formula	symmetry	case	functional	result	experimental value
Cu2NiSnS4	I-4	-0.75% biaxial strain in the (001) plane	GGA-PBEsol	density of states within about 0.2 eV of the Fermi energy 0.708 states/eV per atom; spin polarisation in the vicinity of the Fermi level -9.61 %; highest spin magnetic moment among all atomic sites 0.248 μ_B; elastic strain energy 0.478 meV atom⁻¹; average in-plane normal stress (+ tensile, − compressive) -0.511 GPa	-
MnFePdNi5	P4/mmm	+1.6% biaxial strain in the (100) plane	GGA-PBEsol	density of states within about 0.2 eV of the Fermi energy 0.707 states/eV per atom; spin polarisation in the vicinity of the Fermi level -40.66 %; highest spin magnetic moment among all atomic sites 3.476 μ_B; elastic strain energy 4.801 meV atom⁻¹; average in-plane normal stress (+ tensile, − compressive) 4.052 GPa	-
half-Heusler NiMnSb	F-43m, cubic	-	DFT-LDA	density of states within about 0.2 eV of the Fermi energy 0.291 states/eV per atom; Fermi velocity averaged over the Fermi surface 7.017 10⁵ m/s; spin polarisation in the vicinity of the Fermi level 59.91 %; highest spin magnetic moment among all atomic sites 3.405 μ_B	ordered moment 3.85 μB (for Mn, XMCD sum rules)
Ti<sub>3</sub>MoSi<sub>3</sub>Ge	Pmm2, orthorhombic	-	WC	density of states within about 0.2 eV of the Fermi energy 0.589 states/eV per atom	-